Calculated properties

GGA-PBEsol run on cubic CaYSe2 [Fd-3m, cubic] finished: DOS near EF (about ±0.4 eV) = 0.350 states/eV per atom, ΔE relative to the P4/mmm configuration = -2.306 meV per atom
HSE run on FeRuPt4Ni4 [P4mm], +1.5% biaxial strain in the (110) plane, other dimensions held finished: DOS near EF (about ±0.2 eV) = 0.376 states/eV per atom, spin polarization P close to the Fermi level = -25.90 %, maximum local spin moment = 3.433 Bohr magnetons
HSE run on monoclinic Mg2GeSn3O6 [Cm, monoclinic] finished: computed lowest direct bandgap = 2.473 eV
r²SCAN run on Ba2PtCoSb2 [P-6m2] (remark: doubtful) finished: mean atomic volume = 30.0 Å³ per atom
r2SCAN+rVV10 run on orthorhombic MoTiSe4 [Cmmm, orthorhombic] (remark: doubtful: it includes the strain energy of another functional's geometry) finished: heat of formation = -0.70 eV/atom
GGA-PBEsol run on monoclinic PdCo2Pt5Ni2 [P2/m, monoclinic] finished: speed of sound (longitudinal, polycrystalline) = 4.869 km s⁻¹, transverse acoustic velocity vT in polycrystalline form = 2.516 km s⁻¹, elastic-constant Debye temperature TD = 353.9 K
GGA-PBEsol run on Cu2CdSnO4 [Imm2] (remark: not the ground state) finished: DOS near EF (about ±0.2 eV) = 0.370 states/eV per atom, spin polarization P close to the Fermi level = -16.31 %, maximum local spin moment = 0.407 Bohr magnetons
HSE run on orthorhombic W2Co3PtNi2 [Pmm2, orthorhombic], +0.75% uniaxial deformation along [001] finished: computed Eg = 0.00 eV
rev-vdW-DF2 run on monoclinic Ga2SeS [Cm, monoclinic], -3% uniaxial deformation along [100] (remark: doubtful: it relaxed to a cell whose proportions differ from the given one's by over 8%) finished: mean atomic volume = 23.7 Å³ per atom
DFT-LDA run on triclinic C7H6ClNO2 [P-1, triclinic] (remark: doubtful) finished: conduction-band effective mass = 4.74 m_0
GW (G₀W₀@r2SCAN) run on monoclinic AuCl3 [P21/c, monoclinic], [100] axis strained by -1.5%, remaining dimensions unchanged finished: computed Eg = 3.55 eV
HSE run on hexagonal LaCl3 [P63/mmc, hexagonal] finished: theoretical density = 4.167 g cm⁻³, ⟨dNN⟩ = 2.903 Å, cell length a = 5.046 Å, unit-cell edge length c = 8.864 Å, avg. 1NN shell distance (Cl site) = 3.201 Å [measured: LaCl3 (P63/m): density 3.84 g/cm³ (anhydrous, given as relative density)]
SevenNet-l3i5 (machine-learned potential) run on rhombohedral ScTi2AsO6 [R3, rhombohedral] finished: mean atomic volume = 12.3 Å³ per atom
GGA-PBEsol run on orthorhombic GaInSbAs [Pmm2, orthorhombic] finished: computed Eg = 0.00 eV
WC run on tetragonal IrCoAl2 [P4/mmm, tetragonal], at the lattice parameters of IrCoGa2 finished: net magnetization = 0.05 μ_B/atom
MN15 run on orthorhombic MgSiN2 [Pna21], at 6 GPa finished: computed lowest direct bandgap = 8.041 eV, median ħω of optical transitions = 12.88 eV [measured: MgSiN2 (Pna21): smallest direct gap 6.35 eV (film, optical transmittance)]
optB88-vdW run on tetragonal NbMoAl6 [P4/mmm, tetragonal] finished: mean atomic volume = 15.6 Å³ per atom
GGA-PBEsol run on CsRbO2 [C2], C2 order with 62% unlike pairs finished: conduction-band effective mass = 1.03 m_0
HSE06+D3 run on tetragonal CSe2 [P42/mnm, tetragonal], under 2 GPa (remark: without LO-TO splitting) finished: highest phonon wavenumber at q = 0 (without LO–TO splitting) = 1312 cm-1
r2SCAN+D3(BJ) run on AgCuBi2O2S2 [P-4m2] finished: mean atomic volume = 16.7 Å³ per atom
v2-sregTM run on trigonal TiTaNbMo6 [P312, trigonal], biaxial ε∥ = +1.5%, (0001) plane finished: DOS near EF (about ±0.2 eV) = 0.755 states/eV per atom
r²SCAN run on orthorhombic Mn2Li3Au3 [Pmmm, orthorhombic] (remark: not the ground state) finished: net magnetization = 1.07 μ_B/atom
PBEsol+DMFT run on tetragonal Cr7Al [I4/mmm, tetragonal] finished: maximum PM-phase persistent d-shell moment = 0.267 Bohr magnetons, maximum short-time (τ = 0) d-shell moment = 1.998 Bohr magnetons, quasiparticle mass enhancement = 1.299
r²SCAN run on Ga2Al5Sb7 [R3m], +1% biaxial strain in the (0001) plane finished: hole effective mass (harmonic mean over directions) = 0.158 m_0, E_strained − E_unstrained = 2.207 meV per atom, half-trace of the in-plane stress tensor (compression negative) = 1.204 GPa